First-principles data

When YFr3F6 (I4/m, no. 87) is calculated with HSE06+BSE, the BSE refractive index at 589 nm is 1.581. We ran r²SCAN on GaLu3SiGe3O14 (C2/m, no. 12) (remark: doubtful: the cell and its end members may not have kept one structure) and found that its Lu4SiGe3O14–Ga4SiGe3O14 mixing energy (R-3m endmembers as reference) is -12.00 meV per atom. When Ba2H3I (P-3m1) is calculated with mBEEF, the E_f is -1.1 eV atom⁻¹. We ran HSE06 on cubic BaSi2 (remark: without LO-TO splitting) and found that its highest phonon wavenumber at q = 0 (without LO–TO splitting) is 367 cm-1. Measurements on BaSi2 (orthorhombic, Pnma) find a highest zone-centre phonon of 486 cm⁻¹ (film, Raman microscopy).